monoclinic NaSbSe2 (space group C2/c, #15) by r2SCAN+rVV10 => magnetic moment 0.00 μB per atom
orthorhombic Au2O3 (space group Immm, #71), spin-restricted by DFT-r2SCAN => ΔHf -0.07 eV/atom; vs experiment: Au2O3 (Fdd2): formation enthalpy = -13 kJ/mol (by differential scanning calorimetry)
tetragonal LuTaRu4Sn2 (space group I41/amd, #141) by DFT-r2SCAN => bulk modulus 210 GPa
CoAu2Mo2Te5 (space group P21/m) by r2SCAN+rVV10 => atomic volume 23.1 A^3/atom
monoclinic NbVSb4 (space group Cm, #8) by DFT-r2SCAN => atomic volume 21.9 A^3/atom
monoclinic CsSb (space group P21/c, #14) by DFT-HSE06 => computed direct gap Eg^dir 1.19 eV; vs experiment: CsSb (P212121): band gap = 0.8 eV
Ca2Ge (space group Fm-3m) by DFT-HSE06 => computed E_gap 1.03 eV
triclinic Rb2TiSe2S (space group P-1, #2) by the RPA on formation and cohesion (on r2SCAN's orbitals) (remark: from hcp Ti) => RPA-calculated E_form -1.45 eV/atom
triclinic Zn2V4O9 (space group P-1, #2) by HSE06 fit to orders, Monte Carlo => Curie temperature TC from exchange parameters fitted to HSE06 energies of magnetic configurations 56 K
triclinic SrYGaTe4 (space group P-1, #2) by DFT-r2SCAN => theoretical density 4.89 g/cm3, decomposition energy (negative if stable) 71 meV per atom, cohesion energy 3.82 eV/atom
rhombohedral CaGe2As2 (space group R-3m, #166), start: HSE06 by G0W0@HSE06 with spin-orbit coupling => classification margin from one-shot GW 0.15 eV, E_inv (G0W0, negative for inverted bands) 0.15 eV
TlAgZn2O4 (space group R-3m) by DFT-r2SCAN => shear modulus of elasticity 30 GPa, Young modulus 83 GPa
orthorhombic LiCa4Ni3N4 (space group Pccm, #49) by DFT-PBEsol => theoretical density 3.81 g/cm3, decomposition energy (negative if stable) 31 meV per atom, density of states at the Fermi level 0.48 per eV per atom
cubic Sc3Ni20P6 (space group Fm-3m, #225) by anisotropic Eliashberg theory in r2SCAN => r2SCAN superconducting critical temperature from the anisotropic Eliashberg equations 0.0 K
tetragonal LaTh3Fe8Ge8 (space group P4/mmm, #123) by DFT-r2SCAN => atomic volume 17.9 A^3/atom
cubic YMoAlC (space group F-43m, #216) by DFT-r2SCAN => ΔHf -0.25 eV/atom